AgBi2S3Cl (P21/m): calculated and measured properties

Volume. Calculations give 22.54 Å³/atom with PBEsol, 24.11 Å³/atom with PET-OMat-S (machine-learned potential), 22.56 Å³/atom with PET-OMAD-S (machine-learned potential), 23.65 Å³/atom with r2SCAN, 23.13 Å³/atom with r2SCAN+rVV10 and 24.15 Å³/atom with PBE. Measurements give 23.39 Å³/atom (diffraction).